Calculated properties

Compound & Symmetry & System & Method & Remark & Result & measured \\
\hline
hexagonal LiO & P6$_{3}$/mmc & (0001)-plane biaxial strain: -0.8% & r2SCAN meta-GGA & - & computed E$_{g}$ (direct) 2.733 eV & unstrained LiO (P63/mmc): optical gap 3.0 eV (powder, 295 K, UV/Vis diffuse reflectance) \\
NaO3 & P21 & at 10 GPa & DFT (PBEsol) & without LO-TO splitting & ω$_{max}$(Γ) 1087 1/cm & - \\
NbPtS3Se & P3m1 & - & rVV10+SOC & - & computed band gap E$_{g}$ 0.0 eV & - \\
RbK2NaBr4 & P2/m & - & HSE06 hybrid DFT & - & softest optical mode frequency at q = 0 (negative if unstable) 38.07 1/cm & - \\